Calculated properties

* monoclinic Fe3CoB4 (Pm, #6), +3% uniaxial deformation along [010]: PBE cell length a 3.943 Å, unit-cell parameter b 3.059 Å, c lattice constant 5.285 Å, density 7.025 g/cc, ⟨d_NN⟩ 1.968 Å, minimum first-shell distance around Co 2.085 Å
* trigonal ordered Ge0.25Si0.75 (P3m1, #156), pressure: 2 GPa: PBEsol cell length a 3.843 Å, c lattice constant 6.349 Å, density 3.208 g/cc, ⟨d_NN⟩ 2.354 Å, minimum first-shell distance around Si 2.348 Å, longest Si bond length in the first coordination shell 2.399 Å
* monoclinic GaAl2InO6 (Cm, #8): PBE cell length a 12.25 Å, unit-cell parameter b 3.055 Å, c lattice constant 6.059 Å, density 5.074 g/cc, ⟨d_NN⟩ 1.891 Å, angle β between the conventional lattice vectors a and c 105.1 deg
* trigonal In2Ga2SSe3 (P3m1, #156), (0001) biaxial strain, ε = -1.5%: PBE+D3(BJ) cell length a 3.783 Å, density 5.208 g/cc, ⟨d_NN⟩ 2.525 Å, minimum first-shell distance around Se 2.482 Å, longest Se bond length in the first coordination shell 2.608 Å
* rhombohedral Y3AlO6 (R3, #146), (0001) biaxial strain, ε = -0.8%: PBEsol cell length a 5.476 Å, c lattice constant 14.29 Å, density 5.230 g/cc, ⟨d_NN⟩ 2.023 Å, minimum first-shell distance around O 1.930 Å, longest O bond length in the first coordination shell 2.363 Å
* monoclinic AsNiSe3 (C2/m, #12), pressure: 4.5 GPa: rVV10 (remark: doubtful) cell length a 6.560 Å
* rhombohedral GaB3N2P2 (R3m, #160): rev-vdW-DF2 cell length a 3.078 Å, c lattice constant 30.23 Å, density 3.859 g/cc, ⟨d_NN⟩ 1.724 Å
* orthorhombic aluminum titanate (Cmc21, #36): PBEsol cell length a 3.633 Å, unit-cell parameter b 9.451 Å, c lattice constant 9.534 Å, density 3.689 g/cc, ⟨d_NN⟩ 1.852 Å, minimum first-shell distance around Ti 1.817 Å; vs observed: Al2TiO5 (Cmcm): density 3.702 g/cm³
* NdNiCd4 (Cmcm): PBE cell length a 4.285 Å, unit-cell parameter b 16.33 Å, c lattice constant 7.675 Å
* marshite (copper(I) iodide), (111) biaxial strain, ε = +1%: PBE (remark: doubtful) cell length a 6.136 Å, ⟨d_NN⟩ 2.652 Å, minimum first-shell distance around I 2.652 Å, strain component in the direction normal to (111) -0.729 %; vs observed: unstrained CuI (zincblende, F-43m): a = 6.06 Å
* hexagonal MoAl5 (P6322, #182): r2SCAN cell length a 4.868 Å, c lattice constant 8.829 Å, density 4.231 g/cc, ⟨d_NN⟩ 2.737 Å; vs observed: a = 4.912, c = 8.86 Å (diffraction); MoAl5 (phase not stated): density 3.981 g/cm³ (X-ray)
* monoclinic Sn2Si4C5Ge (Pm, #6), -0.5% uniaxial deformation along [100]: PBE cell length a 5.877 Å, unit-cell parameter b 3.331 Å, c lattice constant 8.474 Å, density 4.831 g/cc, ⟨d_NN⟩ 1.973 Å, minimum first-shell distance around C 1.875 Å
* Nb2CSi (R-3m), at 10 GPa: PBE cell length a 3.132 Å, c lattice constant 19.20 Å, density 6.903 g/cc, ⟨d_NN⟩ 2.298 Å, minimum first-shell distance around Si 2.706 Å, longest Si bond length in the first coordination shell 2.706 Å
* orthorhombic MnVO4 (Cmmm, #65), (001) biaxial strain, ε = +2%: PBE cell length a 6.481 Å, unit-cell parameter b 6.565 Å, c lattice constant 2.825 Å, density 4.694 g/cc, ⟨d_NN⟩ 1.908 Å, minimum first-shell distance around V 1.908 Å
* trigonal NbSiC2 (P3m1, #156), (0001) biaxial strain, ε = -1%: PBE cell length a 3.179 Å, c lattice constant 16.68 Å, density 4.948 g/cc, ⟨d_NN⟩ 1.962 Å, minimum first-shell distance around C 1.901 Å, longest C bond length in the first coordination shell 2.159 Å
* orthorhombic CdMg2ZnO4 (Amm2, #38), (001) biaxial strain, ε = +1.2%: PBEsol cell length a 3.371 Å, unit-cell parameter b 7.982 Å, c lattice constant 8.111 Å, density 4.420 g/cc, ⟨d_NN⟩ 1.993 Å, minimum first-shell distance around Zn 1.994 Å
* tetragonal PtNiGa2 (P4/mmm, #123): PBEsol cell length a 3.000 Å, density 12.21 g/cc, ⟨d_NN⟩ 2.556 Å
* orthorhombic Ta2Se5 (Cmmm, #65): PBE cell length a 5.166 Å, unit-cell parameter b 15.57 Å, c lattice constant 5.006 Å, density 6.240 g/cc, ⟨d_NN⟩ 2.517 Å, minimum first-shell distance around Ta 2.479 Å
* CaNi2Cd3 (Cmcm): PBE cell length a 9.496 Å, unit-cell parameter b 8.912 Å, c lattice constant 5.572 Å
* tetragonal Hf2Fe2In (P4/mbm, #127): PBE cell length a 7.213 Å, c lattice constant 3.347 Å
* SnSi5C2Ge4 (Pm), -1.5% biaxial strain in the (001) plane: PBEsol cell length a 7.293 Å, unit-cell parameter b 3.009 Å, c lattice constant 9.494 Å, density 4.585 g/cc, ⟨d_NN⟩ 2.146 Å, minimum first-shell distance around Si 1.846 Å
* rhombohedral CsBe2BO3F2 (R32, #155), pressure: 5 GPa: r2SCAN cell length a 4.442 Å, c lattice constant 19.38 Å, density 3.727 g/cc, ⟨d_NN⟩ 1.594 Å, mean distance between the cesium site and the 6 closest atoms 2.825 Å; vs observed: CsBe2BO3F2 (R32) at ambient pressure: a = 4.457, c = 21.31 Å (293 K, diffraction)
* trigonal Ta5V5N12 (P321, #150): PBEsol cell length a 5.021 Å, c lattice constant 9.979 Å, density 10.12 g/cc, ⟨d_NN⟩ 2.050 Å
* rhombohedral ordered Sn0.25Si0.25Ge0.5 (R3m, #160), +1.2% uniaxial deformation along [0001]: PBEsol cell length a 4.108 Å, c lattice constant 41.03 Å, density 4.852 g/cc, ⟨d_NN⟩ 2.486 Å, minimum first-shell distance around Sn 2.581 Å, longest Sn bond length in the first coordination shell 2.670 Å
* trigonal ZrWC (P3m1, #156), (11-20) biaxial strain, ε = -0.75%: r2SCAN cell length a 3.126 Å, c lattice constant 5.031 Å, density 11.13 g/cc, ⟨d_NN⟩ 2.183 Å, minimum first-shell distance around W 2.139 Å, longest W bond length in the first coordination shell 2.150 Å
* tetragonal TiTaNb5N7 (I4mm, #107), pressure: 8 GPa: PBE cell length a 3.068 Å, c lattice constant 30.88 Å, density 9.045 g/cc, ⟨d_NN⟩ 2.151 Å, minimum first-shell distance around Ti 2.047 Å, longest Ti bond length in the first coordination shell 2.169 Å
* Ga4Al2N3Sb3 (Cm): r2SCAN cell length a 20.75 Å, unit-cell parameter b 3.205 Å, c lattice constant 6.822 Å, density 5.556 g/cc, ⟨d_NN⟩ 2.115 Å, angle β between the conventional lattice vectors a and c 102.7 deg
* tetragonal Pb2HfTaO6 (P4/mmm, #123), (001) biaxial strain, ε = -0.5%: PBEsol cell length a 4.059 Å, c lattice constant 8.168 Å, density 10.73 g/cc, ⟨d_NN⟩ 2.184 Å, minimum first-shell distance around O 1.994 Å, longest O bond length in the first coordination shell 2.091 Å
* tetragonal La2NiZnSb4 (P-4m2, #115): PBEsol cell length a 4.319 Å, c lattice constant 10.32 Å, density 7.664 g/cc, ⟨d_NN⟩ 2.899 Å, minimum first-shell distance around Ni 2.659 Å, longest Ni bond length in the first coordination shell 2.659 Å
* trigonal PdCu7In4 (P-3m1, #164), -1% uniaxial deformation along [11-20]: PBEsol cell length a 4.367 Å, c lattice constant 10.84 Å, density 9.472 g/cc, ⟨d_NN⟩ 2.613 Å, minimum first-shell distance around Cu 2.583 Å, longest Cu bond length in the first coordination shell 3.204 Å
* tetragonal BaSrMo2O6 (P4/mmm, #123), (001) biaxial strain, ε = -2.4%: PBEsol cell length a 3.893 Å, c lattice constant 8.072 Å, density 6.963 g/cc, ⟨d_NN⟩ 2.122 Å, minimum first-shell distance around Mo 1.946 Å, longest Mo bond length in the first coordination shell 2.050 Å
* rhombohedral Ru2CoNiSi8 (R3m, #160): PBE cell length a 3.829 Å, c lattice constant 39.96 Å, density 5.347 g/cc, ⟨d_NN⟩ 2.366 Å